Q: What does DFT (PBE) give for the (001) surface of rock-salt muriate of potash (t$_{film}$ = 18.7 Å)?
A: The calculated smallest direct gap is 5.170 eV.
In experiments on bulk KCl (Fm-3m), the band gap is 8.5 eV.

Q: What does PET-OMat-S (machine-learned potential) give for Pt$_{2}$GeSi (space group Pmma, #51) (remark: without LO-TO splitting)?
A: The maximum zone-center phonon frequency (no LO-TO splitting) is 331 cm^-1.

Task: estimate the HSE06 hybrid DFT result for a neutral Pb-site vacancy (site 3 of 3) in Pb$_{3}$ZrTi$_{2}$O$_{9}$ (space group P4mm, #99) (periodic cell with 30 atoms).
Answer: calculated widest DOS gap near the Fermi level E$_{F}$ 2.625 eV, calculated E$_{LUMO}$ − E$_{HOMO}$ 0.000 eV and maximum site-projected spin moment 0.000 μB

Q: What does rev-vdW-DF2 give for a neutral F interstitial in WTiSe2Te2 (space group P-6m2) (24-atom cell, from the pure elements)?
A: The ΔE$_{f}$ is -1.6 eV.

Q: What does r2SCAN meta-GGA give for TaSTe (space group I-4m2, #119)?
A: The density of states N(E) averaged over approximately E$_{F}$ ± 0.4 eV is 0.567 states/eV per atom.

Task: estimate the vdW-DF-C09 result for a Ba atom occupying an Y lattice site in lanthanum yttriate (space group R32, #155) (1 out of 6) (remark: doubtful: it includes the strain energy of another functional's geometry).
Answer: substitution energy E$_{sub}$ 4.0 eV

Q: What does DFT (PBEsol) give for a neutral Si-site vacancy in Hf$_{3}$Si$_{3}$N$_{8}$ (space group R3, #146) (28-atom cell, μ$_{i}$ = μ$_{i}$(pure element)) (remark: doubtful)?
A: The ΔE$_{f}$ is 6.7 eV.

Task: estimate the PET-MAD-S 1.6 (machine-learned potential) result for PbSn3O8 (space group Cmmm).
Answer: volume 13 Å³/atom

Q: What does Stillinger-Weber (force field) give for an atomically thin sheet of Mo$_{3}$Se$_{4}$S$_{2}$ (remark: doubtful: the cell and its end members may not have kept one structure)?
A: The ΔE$_{mix}$ vs. isostructural 2D MoSe$_{2}$ and 2D MoS$_{2}$ is 9.763 meV atom⁻¹.

Q: What does DFT (PBEsol) give for an Y atom occupying a Ca lattice site (next to 2 Se and 4 Te) in Ca$_{4}$Te$_{3}$Se (space group Pm-3m, #221) (1 out of 16) (remark: doubtful)?
A: The total spin magnetic moment of the cell is 0.206 μB and the maximum site-projected spin moment is 0.023 μB.

Task: estimate the DFT (PBE) result for the (010) surface of Sc$_{2}$TaNbO$_{8}$ (space group Cmmm, #65) (t$_{film}$ = 3.5 Å).
Answer: specific surface energy 0.9 J/m²

Task: estimate the PW91 result for the (100) surface of iron dichloride (space group P4$_{2}$/mnm, #136) (t$_{film}$ = 14.9 Å) (remark: not the ground state).
Answer: density of states N(E) averaged over approximately E$_{F}$ ± 0.2 eV 1.062 states/eV per atom, DOS spin polarization near E$_{F}$ -100 % and maximum site-projected spin moment 3.521 μB

Q: What does DFT (PBEsol) give for LiBeAs (space group P4/nmm)?
A: The formation energy from the elements is -0.5 eV atom⁻¹.

Q: What does r2SCAN meta-GGA give for β-quartz silicon(IV) oxide (remark: doubtful)?
A: The hole effective mass (harmonic mean over directions) is 2.768 m₀.

Q: What does DFT (PBEsol) give for Mg$_{6}$SiSn$_{2}$ (space group Immm, #71)?
A: The calculated E$_{g}$ is 0.0 eV.

Q: What does DFT (PBE) give for the (110) surface of 3C-carborundum (6.1 Å layer with hydrogen surface passivation)?
A: The VBM depth below vacuum is 5.2 eV.

Task: estimate the MACE-MPA-0 (machine-learned potential) result for the (010) surface of GeSiO$_{4}$ (space group Cmmm, #65) (t$_{film}$ = 15.3 Å).
Answer: specific surface energy 1.0 J/m²

Task: estimate the DFT-LDA result for an atomically thin sheet of MoSeTe (space group R3m, #160) (layer count 5) (remark: doubtful).
Answer: E$_{vac}$ − E$_{F}$ 3.7 eV

Task: estimate the DFT (PBEsol) result for a neutral Al-on-Sb antisite in In3AlAs3Sb (space group R3m) (32-atom cell, from the pure elements) (remark: doubtful).
Answer: ΔE$_{f}$ 1.2 eV

Task: estimate the HSE06@PBE result for an atomically thin sheet of In$_{2}$TeSe (space group Cm, #8) (1-layer slab).
Answer: EA 4.0 eV

Task: estimate the MACE-MPA-0+D3(BJ) (machine-learned potential) result for a neutral As-site vacancy (site 5 of 6) in InGa$_{2}$Al$_{3}$As$_{6}$ (space group Pm, #6) (24-atom cell, μ$_{i}$ = μ$_{i}$(pure element)).
Answer: ΔE$_{f}$ 2.0 eV

Q: What does DFT (PBE) give for a Si atom occupying a P lattice site (site 2 of 2) in Ga$_{8}$P$_{7}$As (space group F-43m, #216) (7.14% Si-doped) (remark: doubtful)?
A: The total spin magnetic moment of the cell is 0.211 μB and the maximum site-projected spin moment is 0.034 μB.

Q: What does optB88-vdW give for an atomically thin sheet of alpha-hafnium chloronitride (1-layer slab)?
A: The VBM depth below vacuum is 6.5 eV.

Task: estimate the DFT (PBE) result for the (0001) surface of Mg$_{3}$Cd (space group P6$_{3}$/mmc, #194) (t$_{film}$ = 5.1 Å).
Answer: calculated E$_{g}$ 0.0 eV

Task: estimate the DFT-LDA result for the (11-20) surface of Mg$_{2}$Sn$_{2}$As$_{3}$ (space group R3m, #160) (t$_{film}$ = 10.1 Å) (remark: doubtful: it includes the strain energy of another functional's geometry).
Answer: specific surface energy 0.5 J/m²

Q: What does DFT (PBE) give for VMoN$_{2}$ (space group P-6m2, #187)?
A: The formation energy from the elements is -0.8 eV atom⁻¹.

Q: What does r2SCAN+D4 give for the (010) surface of Mg$_{2}$Zn$_{3}$Te$_{5}$ (space group R3m, #160) (t$_{film}$ = 4.4 Å)?
A: The calculated smallest direct gap is 3.164 eV.

Task: estimate the AM05 result for a neutral Cd interstitial in CdZn2O3 (space group Cmc21) (24-atom cell).
Answer: calculated widest DOS gap near the Fermi level E$_{F}$ 0.242 eV and calculated E$_{LUMO}$ − E$_{HOMO}$ 0.242 eV

Q: What does DFT (PBEsol) give for a Ge atom occupying an Al lattice site (4-fold site) in a sheet of CuAl$_{2}$S$_{4}$ (1 out of 8)?
A: The density of states N(E) averaged over approximately E$_{F}$ ± 0.4 eV is 0.358 states/eV per atom.

Task: estimate the DFT (PBEsol) result for a neutral O vacancy in Li2O (space group Fm-3m) (48-atom cell, Li-rich).
Answer: ΔE$_{f}$ 1.1 eV

Q: What does DFT (PBE) give for Y$_{3}$Sc$_{2}$In$_{3}$N$_{8}$ (space group Pm, #6)?
A: The a is 6.393 angstrom, the b is 3.687 angstrom and the cell length c is 11.15 angstrom.

Q: What does DFT (PBE) give for the (010) surface of hafnium zirconate (space group P2$_{1}$/m, #11) (t$_{film}$ = 3.6 Å)?
A: The specific surface energy is 0.8 J/m².